Crystal, Space group, Case, Theory, Calculated energy band gap [eV], lab value
TiTaMo4, Amm2, -, PBEsol, 0.00, -
CuGaCl4, C2/m, -, PBE+D3(BJ), 0.65, -
ordered ZnTe0.75S0.25, P-43m, -, HSE06@PBE, 1.95, -
ordered Zr0.5Hf0.5Si, P21/m, same cell size and shape as ZrTiSi2, LDA, 0.00, -
cubic ZrO2, -, -, HSE06@PBE, 5.33, "band gap = 5.8 eV (cubic fluorite, indirect)"
2H-SiC, P63mc, "+1.5% equibiaxial strain in (0001), other strain components zero", r²SCAN, 2.81, "unstrained SiC (2H, P63mc): band gap = 3.2 eV"
zinc-blende InP, F-43m, +3% equibiaxial strain in (001), GW (G0W0@PBE), 0.84, "unstrained InP (cubic (-43m), F-43m): band gap = 1.35 eV"
AuSn2Sb2, P-3m1, at 2 GPa, r2SCAN+rVV10, 0.00, -
KCo2In9, P6/mmm, +3% biaxial strain in the (10-10) plane, PBEsol, 0.00, -
H2CdO2, P-3m1, -1.5% uniaxial strain along [0001], GW (G0W0@PBE), 3.23, "H2CdO2 (P-3m1): band gap = 4.45 eV (nanostructure, 40 nm, optical absorption)"
Bi2SiO5, Cmc21, +3.6% shear deformation between [001] and [100], PBE+D3, 2.65, -
YInN2, P-3m1, 4 GPa, PBE, 0.79, -
ordered In0.75Ga0.25Se0.5S0.5, P3m1, -, HSE06@PBE, 1.26, -
C15 CaPt2, Fd-3m, -, LDA, 0.00, -
Hf4ZnPbC2, P-6m2, -, PBEsol, 0.00, -
ordered Ga0.5Sc0.5N, P3m1, -, GW (G0W0@PBEsol), 3.13, -